Computed values

formula & symmetry & system & experimental value & functional & remark & V/N [Å³/atom] \\
\hline
ZnBiAsO₅ & P-1, #2 & - & - & SevenNet-l3i5 (machine-learned potential) & - & 14.2 \\
C10H12O8 & P-1 & - & volume = 9.93 Å³/atom (295 K, diffraction) & r2SCAN+D3(BJ) & - & 9.4 \\
BaLaMn2S5 & P4/mmm & at 2 GPa & - & DFT-PBEsol & - & 20.6 \\
uranium cobalt germanide (UCo₆Ge₆) & P6/mmm, #191 & - & - & hybrid DFT (HSE06) & doubtful & 13.3 \\
ytterbium dichloride (YbCl₂) & P-3m1, #164 & - & YbCl2 (Pbca): volume = 25.61 Å³/atom (diffraction) & r2SCAN+rVV10 & - & 26.2 \\
magnesium mercury zinc telluride (MgHgZn₂Te₄) & Amm2, #38 & - & - & DFT (r2SCAN) & - & 31.5 \\
intermetallic Ti₂InAl & P4/mmm, #123 & +0.8% equibiaxial strain in (100) & - & hybrid DFT (HSE06) & - & 17.6 \\
cubic perovskite CaCrO₃ & - & - & - & optB88-vdW & not the ground state & 10.7 \\
TaV3Cu2 & P-1 & - & - & DFT (r2SCAN) & - & 13.6 \\
intermetallic WPd₄ & R-3m, #166 & - & - & DFT-PBEsol & - & 14.7 \\
niobium selenide (Nb₂Se₉) & C2/c, #15 & - & - & r2SCAN+D3(BJ) & - & 25.7 \\
Ba₂SO & C2/m, #12 & 25% unlike-species pairs, P2/m ordering & - & hybrid DFT (HSE06) & - & 25.8 \\
MgCd2HgSe4 & P3m1 & - & - & DFT (LDA) & - & 26.8 \\
hafnium palladium phosphide (HfPdP) & P-62m, #189 & - & - & PET-OMat-S (machine-learned potential) & - & 15.9 \\
Ta3TiRh4Cu16 & P-43m & - & - & SevenNet-l3i5 (machine-learned potential) & - & 12.8 \\
C₆H₂F₄O₂ & P2₁/c, #14 & at a pressure of 1.5 GPa & - & r2SCAN+D3(BJ) & - & 9.6 \\
In₄PAsSb₂ & I-42m, #121 & - & - & DFT-PBEsol & - & 30.5 \\
SiO2 & P6322 & -0.8% uniaxial strain along [11-20] & unstrained SiO2 (P3221): volume = 12.56 Å³/atom (diffraction) & hybrid DFT (HSE06) & - & 15.9 \\
A-type Y2O3 & P-3m1 & -3% uniaxial strain along [11-20] & unstrained Y2O3 (Ia-3): volume = 14.91 Å³/atom (diffraction) & hybrid DFT (HSE06) & - & 13.4 \\
intermetallic AuLi₂ & Immm, #71 & - & - & DFT-PBEsol & - & 14.8 \\
niobium(II) sulfide (NbS) & P-6m2, #187 & -2% equibiaxial strain in (10-10) & unstrained NbS (P-6m2): volume = 15.55 Å³/atom (diffraction) & HSEsol & - & 14.6 \\
strontium lead tungsten sulfide (SrPbW₂S₈) & I-4, #82 & - & - & DFT-PBEsol & - & 24.9 \\
cadmium tin oxide (CdSn₃O₄) & I4mm, #107 & at a pressure of 6 GPa & - & MACE-MPA-0+D3(BJ) (machine-learned potential) & - & 15.3 \\
CsKZn2As2 & P-3m1 & - & - & PBEsol+D3 & - & 27.4 \\